We ran r2SCAN+rVV10 on a nanosheet of MoTe4W [Cm, no. 8] (3 layers) and found that its computed band gap Eg is 1.0 eV.
When Cu2S2Se2SnZn [P1, no. 1] is calculated with rev-vdW-DF2 (remark: doubtful: the gap is so narrow that the bands may be crossed or inverted), the computed band gap Eg is 0.0 eV.
When the Ca4OP2(100) surface [I4/mmm, no. 139] (11.3 Å film) is calculated with PBE+D3(BJ), the computed band gap Eg is 0.2 eV.
When a sheet of Ge2SSe [P21/m] (2 layers) is calculated with HSE06@PBE, the computed band gap Eg is 1.6 eV. Experiment gives bulk Ge2SSe (alloy, Pnma) a band gap of 1.38 eV (polarised absorption and photoreflectance).